Calculated properties

r2SCAN+D3(BJ) predicts that ZrI2Cl (Ama2) has a volume of 35.7 Å³ per atom. HSE06 hybrid DFT predicts that YInCO (P63mc) has a volume of 15.5 Å³ per atom. rVV10 gives ordered Zr0.5Ti0.5Se2 (C2/m) a volume of 24.3 Å³ per atom. Measurements on Zr0.5Ti0.5Se2 (P2/m) find a volume of 23.13 Å³/atom (diffraction). r2SCAN meta-GGA predicts that RuScHf (Pmma) (2 + 2 superlattice) has a volume of 18.9 Å³ per atom. DFT (PBEsol) gives Ga2AlIr2YLa (Cm) (1 + 1 superlattice) a volume of 19.3 Å³ per atom. SevenNet-0 (machine-learned potential) predicts that CdAgCuAuSc4 (R-3m) (2 + 2 superlattice) has a volume of 20.0 Å³ per atom. SOGGA predicts that ordered Hf0.5Zr0.5RhPdAg (Pmmm) (1 + 1 superlattice) has a volume of 15.6 Å³ per atom. WC gives AISe (AgInSe2) (R-3m) a volume of 22.2 Å³ per atom. In experiments on AgInSe2 (I-42d), the volume is 27.27 Å³/atom (diffraction). r2SCAN meta-GGA predicts that Rh2Ti (C2/m) has a volume of 14.3 Å³ per atom. r2SCAN+rVV10 gives disodium metasilicate (Na2SiO3) (Cmc21) a volume of 12.5 Å³ per atom. Measurements on it find a volume of 12.58 Å³/atom (diffraction). r2SCAN meta-GGA gives CuHg2GaSe2S2 (Fmm2) (1 + 1 superlattice) a volume of 23.8 Å³ per atom. DFT (PBEsol) gives MgAgAs (P4/nmm) a volume of 18.6 Å³ per atom. In experiments on MgAgAs (F-43m), the volume is 20.25 Å³/atom (diffraction). r2SCAN meta-GGA predicts that CuCNSe (P63mc) has a volume of 19.6 Å³ per atom. r2SCAN meta-GGA gives AlMo2Nb (P4/mmm) a volume of 15.9 Å³ per atom. rev-vdW-DF2 gives GaAlTiCd (Pmmm) (1 + 1 superlattice) a volume of 16.8 Å³ per atom. PET-OMAD-S (machine-learned potential) predicts that WBC (P2/m) (1 + 1 superlattice) has a volume of 8.8 Å³ per atom.